[r2SCAN] tetragonal Y4AuHg [P4/mmm, tetragonal]: density of states within about 0.2 eV of the Fermi level = 1.608 states/eV per atom, shear modulus (Hill average) = 26.06 GPa, Young's modulus (Hill average) = 68.01 GPa, elastic constant C11 = 93.05 GPa, elastic constant C12 = 37.76 GPa, elastic constant C13 = 46.46 GPa
[HSE06] monoclinic Sc2GeO5 [C2/c, monoclinic], uniaxial strain ∥ [010]: -1% (remark: doubtful): hole mass (harmonic mean over directions) = 2.789 m_e
[PET-OMAD-S (machine-learned potential)] Sc5SeS4 [Immm], -1.5% uniaxial strain along [100], other dimensions held: energy relative to the unstrained cell = 2.131 meV/atom, uniaxial stress, positive in tension = -2.625 GPa
[r2SCAN] Pt3TeSe3S2 [Cm]: density of states within about 0.2 eV of the Fermi level = 0.158 states/eV per atom
[r²SCAN+SOC] LaPd5Al4 [P4/mmm]: volume = 15.9 Å³/atom
[HSE06] monoclinic Mg3SnSi2O8 [C2/m, monoclinic], -1% equibiaxial strain in (100): calculated smallest direct gap = 3.480 eV, energy relative to the unstrained cell = 1.554 meV/atom, mean in-plane stress, positive in tension = -1.947 GPa
[r²SCANh] TiSTe [I212121]: calculated smallest direct gap = 1.496 eV
[GFN1-xTB (tight binding)] SiGe7 [P-4m2]: elastic constant C44 = 41.55 GPa, Poisson's ratio (Hill average) = 0.285, Vickers hardness (empirical estimate) = 5.276 GPa, longitudinal speed of sound in a polycrystal = 5.009 km/s, transverse speed of sound in a polycrystal = 2.747 km/s, elastic Debye temperature = 315.9 K
[HSE06] tetragonal SiS2 [I-42d], at 3 GPa: volume = 20.6 Å³/atom [expt.: SiS2 (I-42d) at ambient pressure: volume 21.34 Å³/atom (diffraction)]
[PBEsol] tetragonal CsCuBr2 [P4/nmm, tetragonal]: lowest optical phonon at the zone centre (negative if imaginary) = 12.17 cm⁻¹
[r2SCAN] Sn3CuAu2 [R-3c]: volume = 21.6 Å³/atom
[MACE-MPA-0 (machine-learned potential)] tetragonal CdHgTe2 [P4/mmm, tetragonal]: volume = 29.4 Å³/atom
[HSE06+D3] rhombohedral carbonyl sulphide (COS) [R3m, rhombohedral], +2% equibiaxial strain in (10-10): volume = 23.5 Å³/atom
[r2SCAN] orthorhombic TaVB4 [Pmma, orthorhombic]: formation energy = -0.70 eV/atom
[r2SCAN] trigonal Pb2Hg2SSe3 [P3m1, trigonal]: volume = 33.2 Å³/atom
[PBEsol] orthorhombic Zr4Ti2TaBi [Amm2, orthorhombic]: bulk modulus = 112 GPa
[HSE06] trigonal Sr3Al3Si2SbO14 [P321, trigonal] (remark: doubtful: it includes the strain energy of another functional's geometry): formation energy = -2.99 eV/atom
[MACE-MPA-0 (machine-learned potential)] Hf6CoSe2 [P-62m], +0.8% uniaxial strain along [1-100]: volume = 19.0 Å³/atom
[LDA] C6H14Cl4CoN2 [P21/c] (remark: doubtful: it includes the strain energy of another functional's geometry): formation energy = -0.48 eV/atom
[r2SCAN] PbMoF6 [P312], -1.5% uniaxial strain along [0001]: magnetic moment = 0.25 μB/atom
[PBEsol] tetragonal CoNi12Li3 [P4/mmm, tetragonal]: volume = 10.4 Å³/atom
[HSE06] HgSnS [Cmcm] (remark: doubtful: it includes the strain energy of another functional's geometry): formation energy = -0.21 eV/atom
[SevenNet-0 (machine-learned potential)] Rh2Ni12CuAg [Cmmm]: volume = 11.8 Å³/atom
[r2SCAN] orthorhombic Ru4Co2PdNi [Amm2, orthorhombic]: bulk modulus = 249 GPa